{"formula": "wolfram", "xc": "PBEsol", "atomic volume [A^3/atom]": 16, "experiment": "volume = 15.85 Å³/atom (298 K, diffraction)"}
{"formula": "Mn3Cr5Fe3Si5", "sg": "R3m", "case": "+3% biaxial strain in the (0001) plane", "xc": "r2SCAN+rVV10", "remark": "doubtful", "net magnetic moment μ [μ_B/atom]": 1.4}
{"formula": "Y3Se4", "sg": "R-3m", "xc": "r2SCAN+rVV10", "theoretical density [g/cm³]": 5.144, "avg. NN distance rNN [angstrom]": 2.807, "unit cell dimension a [angstrom]": 4.090, "lattice parameter c [angstrom]": 38.95, "⟨d⟩ from the Y site to its 6 NNs [angstrom]": 2.880}
{"formula": "SnMgSSe", "case": "sheet, +2.25% biaxial strain in its plane", "xc": "vdW-DF-cx", "CBM effective mass [m₀]": 0.22}
{"formula": "In2SnSe4", "sg": "R3m", "case": "R3m atomic arrangement with 10% mixed pairs", "xc": "rev-vdW-DF2", "formation energy [eV/atom]": -0.5}
{"formula": "Zn2Mg2Se3Te", "sg": "C2", "xc": "r2SCAN", "hole effective mass (harmonic mean over directions) [m₀]": 0.402}
{"formula": "SnCdK2I6", "sg": "R3", "case": "+1% biaxial strain parallel to (0001)", "xc": "r2SCAN", "hole effective mass (harmonic mean over directions) [m₀]": 0.769, "strain energy [meV per atom]": 0.635, "average in-plane stress (σxx + σyy)/2 (tensile > 0) [GPa]": 0.259}
{"formula": "NbLaSr2O6", "sg": "C2/m", "xc": "PBEsol", "hole effective mass (harmonic mean over directions) [m₀]": 3.279}
{"formula": "Ba2NaO6Br", "sg": "Fm-3m", "xc": "PBEsol", "CBM effective mass [m₀]": 0.46}
{"formula": "AlCoCu", "sg": "P-62m", "case": "constrained to the TiCoAl lattice", "xc": "rMS-RPBEl", "density of electronic states g(E) within roughly 0.2 eV on either side of the Fermi level [states/eV per atom]": 0.527, "spin polarisation of the electronic states near the Fermi level [%]": -23.24, "maximum spin magnetic moment on a single atom [Bohr magnetons]": 1.398}
{"formula": "α-As2Te3", "sg": "C2/m", "case": "+3% uniaxial strain along [001]", "xc": "HSEsol", "calculated lowest direct band-gap energy E_dir [eV]": 0.856, "experiment": "unstrained As2Te3 (monoclinic, C2/m): band gap = 1.0 eV (0 K)"}
{"formula": "NbCo6Ti5", "sg": "Cmmm", "xc": "r2SCAN", "formation energy [eV/atom]": -0.4}
{"formula": "InAl3N3Sb", "sg": "Cm", "xc": "r2SCAN", "atomic volume [A^3/atom]": 16}
{"formula": "Al2GaInSb4", "sg": "P222", "xc": "PBEsol", "unit cell dimension a [angstrom]": 3.132, "cell parameter along the b axis [angstrom]": 7.781, "lattice parameter c [angstrom]": 7.844, "theoretical density [g/cm³]": 6.303, "avg. NN distance rNN [angstrom]": 2.821}
{"formula": "BiLa2Te", "sg": "Cmme", "xc": "r2SCAN+SOC", "density of electronic states g(E) within roughly 0.4 eV on either side of the Fermi level [states/eV per atom]": 0.524}
{"formula": "HfZnO3", "sg": "R-3c", "xc": "HSE06", "atomic volume [A^3/atom]": 12}
{"formula": "ZnCoBa2O2S2", "sg": "P3m1", "xc": "PBEsol+DMFT", "maximum long-time d-shell magnetic moment in the paramagnetic phase [Bohr magnetons]": 2.821, "highest instantaneous on-site magnetic moment of the d electrons [Bohr magnetons]": 2.858}
{"formula": "UTlF6", "sg": "R-3", "xc": "PBEsol", "atomic volume [A^3/atom]": 17}
{"formula": "AgCr3Se8", "sg": "C2/m", "xc": "TASK", "net magnetic moment μ [μ_B/atom]": 0.3}
{"formula": "lonsdaleite (carbon)", "sg": "P63/mmc", "xc": "r2SCANh", "calculated electronic band gap [eV]": 4.2, "experiment": "C (diamond, Fd-3m): band gap = 5.47 eV"}
{"formula": "W3S2Se2Te2", "sg": "P3m1", "case": "-1% biaxial strain parallel to (0001)", "xc": "HSE12s", "remark": "doubtful: the gap is so narrow that the bands may be crossed or inverted", "calculated lowest direct band-gap energy E_dir [eV]": 0.343}
{"formula": "AlInCoRh", "sg": "F-43m", "xc": "r2SCAN", "remark": "doubtful: the cells may be in different spin or electronic states, so their differences needn't come from the stated change", "lowest zone-center optical phonon frequency (negative if imaginary) [cm^-1]": 180.8}
{"formula": "Al5Pd4Co", "sg": "P4/mmm", "xc": "PBEsol+DMFT", "maximum long-time d-shell magnetic moment in the paramagnetic phase [Bohr magnetons]": 0.348, "highest instantaneous on-site magnetic moment of the d electrons [Bohr magnetons]": 1.318, "quasiparticle mass enhancement factor m*/mb": 1.317}
{"formula": "URh2Ge2", "sg": "Fmmm", "xc": "LDA", "remark": "doubtful: it includes the strain energy of another functional's geometry", "formation energy [eV/atom]": -0.5}